## V2Ca3O8 (space group No. 5)
r2SCANh results
calculated minimum direct band gap: 4.931 eV
observed: V2Ca3O8 (R3c): optical gap 3.5 eV (fundamental absorption boundary, optical absorption)

## Ag2BeGeTe3S (space group No. 1)
r2SCANh results
calculated minimum direct band gap: 1.491 eV
median photon energy of the optical transitions: 4.596 eV

## Si3CS8 (space group C2)
GGA-PBEsol results
calculated minimum direct band gap: 2.226 eV

## anti-Ruddlesden–Popper Bi2Ca4O, +1.2% shear strain between [001] and [100]
DD-r2SCANH results
calculated minimum direct band gap: 1.945 eV

## Li4HF3 (space group Pm-3m)
GW (G0W0@r2SCAN) results
calculated minimum direct band gap: 11.21 eV

## PtHf3Se8 (space group No. 164)
DFT-LDA results
calculated minimum direct band gap: 0.983 eV

## Cs2SiF6 (space group No. 225)
GGA-PBEsol results
calculated minimum direct band gap: 7.218 eV

## chalcopyrite MgSiAs2 (space group No. 122)
HSEsol results
calculated minimum direct band gap: 1.753 eV
observed: band gap 1.83 eV

## C22H10Cl4N2 (space group No. 2), at 6 GPa
rVV10 results
calculated minimum direct band gap: 1.231 eV

## hemusite (MoSnCu6S8)
DFT-LDA results
calculated minimum direct band gap: 0.713 eV

## Ge6SSe3Te2 (space group No. 156), +2% biaxial strain in the (0001) plane
HSE results
calculated minimum direct band gap: 0.890 eV
E_strained − E_unstrained: 5.518 meV per atom
mean in-plane stress σ∥ (positive = tensile): 1.925 GPa

## Cu2HfSSe2 (space group C2/m), -2.4% uniaxial strain along [010]
HSE results
calculated minimum direct band gap: 1.480 eV
E_strained − E_unstrained: 4.342 meV per atom
uniaxial stress (tension positive): -2.667 GPa

## ZnInAsSe (space group R3m), +4.5% biaxial strain in the (0001) plane
HSEsol results
calculated minimum direct band gap: 0.706 eV
median photon energy of the optical transitions: 4.172 eV

## ZrS2 (space group R-3m)
HSE06+D3(BJ) results
calculated minimum direct band gap: 2.489 eV

## Cu2BaSe2 (space group No. 62), +1.5% biaxial strain in the (001) plane
r²SCAN results
calculated minimum direct band gap: 0.982 eV
observed: Cu2BaSe2 (Pnma): optical gap 1.8 eV (roughly, at room temperature, by optical transmission and diffuse reflectance, on a polycrystal)

## thiourea (CH4N2S) (space group No. 62), +2.4% uniaxial strain along [001]
rVV10 results
calculated minimum direct band gap: 3.173 eV

## C16H16N2S4 (space group P-1), at 2 GPa
DD-RSH-CAM results
calculated minimum direct band gap: 3.984 eV

## Al2Cd3Se6 (space group No. 146)
evGW@r2SCAN results
calculated minimum direct band gap: 2.968 eV

## La2CaSiO6 (space group No. 148)
rSCAN results
calculated minimum direct band gap: 4.827 eV

## PbClI (space group No. 12)
HSE results
calculated minimum direct band gap: 3.325 eV

## InLuSr2Te4 (space group No. 10)
r²SCAN results
remark: doubtful: the gap is so narrow that the bands may be crossed or inverted
calculated minimum direct band gap: 0.697 eV

## Ti3Sr2BaO9 (space group No. 164), +2.4% biaxial strain in the (0001) plane, other dimensions held
mBJ results
calculated minimum direct band gap: 2.794 eV

## WOBr4 (space group No. 79), -2.25% biaxial strain in the (001) plane, other dimensions held
B3PW91 results
calculated minimum direct band gap: 2.039 eV

## Ba3SiO5 (space group I4/mcm)
rSCAN results
calculated minimum direct band gap: 4.039 eV